DFT results

Compound, Space group, System, Method, Remark, Result, measured
CaGaSn, P63/mmc, -, OFR2, -, volume 24.7 A^3/atom, -
VRu2Ga, No. 131, -, PBEsol, doubtful, DOS within ~0.4 eV of EF 0.481 states/eV per atom, -
Nb3Ga4, No. 71, -, r2SCAN, doubtful: it includes the strain energy of another functional's geometry, ΔEf -0.25 eV atom⁻¹, -
Cu4STe3, No. 99, at the lattice parameters of Fe4STe3, TM, -, DOS within ~0.2 eV of EF 0.549 states/eV per atom, -
CoFe7, No. 225, -, EAM (force field), -, softest optical mode frequency at q = 0 (negative if unstable) 98.41 cm-1, -
Ag3AsSe4, No. 215, -, LDA, -, volume 24.4 A^3/atom, -
FePtSi, No. 194, -, mBEEF, doubtful: it includes the strain energy of another functional's geometry, ΔEf -0.43 eV atom⁻¹, -
MnPd11, Immm, spins alternating (001) planes, r2SCAN, -, DOS within ~0.4 eV of EF 1.274 states/eV per atom; maximum spin magnetic moment on a single atom 4.118 μ_B, -
Pb3SnTeSSe2, No. 12, -, PBEsol, -, ΔEf -0.45 eV atom⁻¹, -
YSc2Hf3N6, No. 12, -, PET-OMAD-S (machine-learned potential), -, polycrystalline shear modulus in the Voigt-Reuss-Hill approximation 157.9 GPa; E_VRH 384.1 GPa; isotropic Poisson ratio (VRH) 0.216; vL (polycrystal) 6.799 km/s; shear sound speed (polycrystalline) 4.093 km/s; Debye temperature from elastic constants 593.3 K, -
AgGaSeSO8, No. 12, "C2/m ordering, 0% unlike pairs", HSE06, -, lowest photon energy hν with α ≥ 10 μm⁻¹ 6.391 eV; reflectivity at 589 nm 7.192 %; refractive index at a wavelength of 589 nm 1.733; optical constant k at λ = 589 nm 0.000; refractive index at a wavelength of 193 nm 2.010; optical constant k at λ = 193 nm 0.158, -
RbPbBi, No. 186, ε_biax = +3% in the (11-20) plane, PBEsol, -, ΔE vs. the undeformed cell 6.882 meV atom⁻¹; mean in-plane stress (negative in compression) 0.892 GPa, -
HgAl2O4, No. 111, -, B3PW91, -, volume 13.6 A^3/atom, -
Ag2GeS2Te, No. 44, -, PET-MAD-S 1.6 (machine-learned potential), -, B0 49 GPa, -
InBiS2, No. 166, -, PBEsol, -, volume 25.1 A^3/atom, -
Ti8Fe6IrPt, No. 139, ε_biax = -2% in the (110) plane, PET-MAD-S 1.6 (machine-learned potential), doubtful: the cell isn't fully relaxed, ΔE vs. the undeformed cell -12.84 meV atom⁻¹; mean in-plane stress (negative in compression) -4.100 GPa, -
CuAgB2Se4, I-4, "+1.5% biaxial strain in the (001) plane, other dimensions held", HSE06, -, theoretical energy gap 2.70 eV, -
Mn4Co3Ni, No. 139, -, PBEsol, -, B0 205 GPa, -
RuBi2, No. 12, -, PBEsol, without LO-TO splitting, maximum zone-center phonon frequency (no LO-TO splitting) 202 cm-1, -
NbCo3NiAg, No. 160, pressure: 2 GPa, HSE06, doubtful, volume 13.1 A^3/atom, -
Nb4GaC2P, No. 187, pressure: 1.5 GPa, r2SCAN, -, DOS within ~0.2 eV of EF 0.355 states/eV per atom, -
YNiIn, No. 189, -, r2SCAN, -, volume 20.0 A^3/atom, -
C2Cl4N3P, No. 63, pressure: 6 GPa, r2SCAN+D3(BJ), -, volume 15.6 A^3/atom, -
Ruddlesden-Popper Sr2TiO4, I4/mmm, +4.5% uniaxial strain along [110], GW (G0W0@PBEsol), -, theoretical energy gap 3.75 eV, "unstrained Sr2TiO4 (I4/mmm): band gap = 3.52 eV (powder, 295 K, diffuse reflectance)"
PbSi5Ge6, No. 156, -, r2SCAN, -, ΔEf 0.12 eV atom⁻¹, -
Y3PdMg2, P4/mmm, -, PET-OMat-S (machine-learned potential), -, B0 50 GPa, -
LaCuSn2, Cmcm, -, r2SCAN, -, DOS within ~0.2 eV of EF 0.268 states/eV per atom, -
SrNi2P2, No. 139, ε_biax = -1.2% in the (110) plane, SevenNet-l3i5 (machine-learned potential), -, volume 16.7 A^3/atom, -
matlockite-type BaFI, P4/nmm, -, PBEsol, -, ρ 5.598 g/cm3; average distance from each atom to its closest neighbor 2.969 Å; unit cell dimension a 4.613 Å; lattice constant c 7.897 Å; average I-site bond length (9 nearest neighbors) 3.602 Å, "a = 4.66, c = 7.95 Å (E0_1 type); BaFI (P4/nmm): density = 5.45 g/cm³ (Eu-doped)"
PdAu2Zn2, R-3m, -, HSE06, -, DOS within ~0.2 eV of EF 0.171 states/eV per atom, -
FeSi5, I4/mcm, -, PBEsol, -, DOS within ~0.4 eV of EF 0.495 states/eV per atom; polycrystalline shear modulus in the Voigt-Reuss-Hill approximation 52.47 GPa; E_VRH 140.7 GPa; single-crystal elastic constant C11 270.2 GPa; single-crystal elastic constant C12 80.29 GPa; single-crystal elastic constant C13 72.28 GPa, -
W3Nb3Pt2, Pmm2, -, PET-OMat-S (machine-learned potential), -, volume 16.8 A^3/atom, -